Simulation summary

GGA-PBE predicts that HfTi3Si4 (Pmmm) (+1% biaxial strain in the (001) plane) has a longest distance from Hf to its first shell of neighbours of 2.919 Å and a strain normal to the (001) plane of -0.867 %.

GGA-PBE gives cuprostibite (Cu2Sb) (remark: doubtful) a volume of 16.6 Å³/atom. Measurements on it find a volume of 16.28 Å³/atom (diffraction).